Within SevenNet-0 (machine-learned potential), cubic SrSnO3 (space group Pm-3m) is found to have a V/N of 13.9 Å³/atom. In experiments on SrSnO3 (Pnma), the volume is 13.13 Å³/atom (diffraction).
MnP-type NiSi (space group Pnma) (-1% uniaxial strain along [010]) was studied in AM05, where its V/N equals 11.7 Å³/atom. Experimentally, unstrained NiSi (Pnma) has a volume of 12.09 Å³/atom (diffraction).
HfTi$_3$O$_8$ (space group #12) was studied in GGA-PBEsol, where its V/N equals 10.8 Å³/atom.
Within GGA-PBE, ScInN$_2$ (space group #123) is found to have a V/N of 12.4 Å³/atom.
Within PBE+D3(BJ), Sb$_2$SeTe$_2$ (space group #160) (-1.6% biaxial strain in the (0001) plane) is found to have a V/N of 29.1 Å³/atom. Experimentally, unstrained Sb2SeTe2 (R-3m) has a volume of 30.32 Å³/atom (302 K, diffraction).
TaVO5 (space group Pm) was studied in GGA-PBE, where its V/N equals 12.9 Å³/atom. Experimentally, TaVO5 (Pnma) has a volume of 16.19 Å³/atom (diffraction).
AuAgHg$_2$ (space group #25) was studied in GGA-PBEsol, where its V/N equals 18.8 Å³/atom.
CdHg3Zn2Se6 (space group P3m1) was studied in GGA-PBEsol, where its V/N equals 26.6 Å³/atom.
SrMn$_4$Ga$_{12}$ (space group #229) was studied in GGA-PBE, where its V/N equals 23.4 Å³/atom.
In$_4$Ga$_4$SSe$_7$ (space group #156) (-1.5% biaxial strain in the (0001) plane) was studied in r²SCAN+D3(BJ), where its V/N equals 26.0 Å³/atom.
Within EAM (force field), Fe$_3$CoPdAu (space group #38) is found to have a V/N of 13.0 Å³/atom.
Within PET-OMat-S (machine-learned potential), MgCdSe$_2$ (space group #39) is found to have a V/N of 28.4 Å³/atom.
VIrSi2 (space group Pmc21) (-1% biaxial strain in the (001) plane) was studied in PET-MAD-S 1.6 (machine-learned potential), where its V/N equals 13.2 Å³/atom.
Within GGA-PBEsol, FePt (space group #166) is found to have a V/N of 13.5 Å³/atom. In the lab, FePt (P4/mmm) shows a volume of 13.70 Å³/atom (diffraction).
Ag$_2$NiSn (space group #6) (+2.25% biaxial strain in the (001) plane) was studied in GGA-PBEsol, where its V/N equals 16.6 Å³/atom.
Within r²SCAN, Al$_2$B$_3$N$_3$P$_2$ (space group #8) (at 15 GPa) is found to have a V/N of 9.4 Å³/atom.
anatase TiO2 (space group I41/amd) (-2% uniaxial strain along [001]) was studied in revPBE, where its V/N equals 11.8 Å³/atom. Measurements on unstrained TiO2 (I41/amd) find a volume of 12.01 Å³/atom (diffraction).
Within rigid-ion Morse (force field), Zr$_2$SnGeO$_8$ (space group #35) is found to have a V/N of 11.7 Å³/atom.
Ru$_4$GeSi$_3$ (space group #146) was studied in MACE-MPA-0 (machine-learned potential), where its V/N equals 13.6 Å³/atom.
Within Stillinger-Weber (force field), HgTe (space group F-43m) is found to have a V/N of 33.7 Å³/atom. When it is measured, the volume is 33.70 Å³/atom (diffraction).
NaZn$_2$ (space group #191) was studied in GGA-PBEsol, where its V/N equals 18.0 Å³/atom.
Within PET-OMat-S (machine-learned potential), L12-ordered Au$_3$Cu (+0.5% biaxial strain in the (001) plane) is found to have a V/N of 16.5 Å³/atom. Measurements on unstrained Au3Cu (Pm-3m) find a volume of 15.76 Å³/atom (diffraction).
Within GGA-PBEsol, CSi7 (space group Cm) is found to have a V/N of 17.3 Å³/atom.
Within PET-OMAD-S (machine-learned potential), dhcp Al (space group P63/mmc) (at 3 GPa) is found to have a V/N of 15.6 Å³/atom. Measurements on Al (Fm-3m) at ambient pressure find a volume of 16.41 Å³/atom (diffraction).